Crystal; Symmetry; System; Theory; Remark; Result; measured
monoclinic VHfO4; No. 7; -; DFT (LDA); doubtful; "density of states within about 0.4 eV of the Fermi level 0.426 states/eV per atom; spin polarisation near the Fermi level 91.75 %"; -
hexagonal TiBeN2; No. 187; -; MACE-MPA-0 (machine-learned potential); doubtful: it includes the strain energy of another functional's geometry; formation energy -0.37 eV per atom; -
tetragonal TaCoNaO4; No. 95; -; PBE+U; -; largest spin moment on one atom 2.720 μB; -
Fe2Co3Cu3; P-4m2; -; DFT-PBE; -; magnetic moment 1.29 μB per atom; -
marcasite FeS2; No. 58; -; PBE0; -; calculated smallest direct gap 3.464 eV; -
orthorhombic GaAu6Sb; No. 25; -; DFT (r2SCAN); doubtful: it includes the strain energy of another functional's geometry; formation energy 0.03 eV per atom; -
In2NP; P3m1; -; DFT-PBE; -; lowest optical phonon at the zone centre (negative if imaginary) 60.65 cm⁻¹; -
alpha-MoNa2O4; -; (111) in-plane biaxial strain of -0.75%; DFT-PBE; without LO-TO splitting; highest zone-center phonon 873 cm⁻¹; unstrained MoNa2O4 (cubic spinel, Fd-3m): highest zone-centre phonon = 888 cm⁻¹ (powder, 300 K, Raman spectroscopy)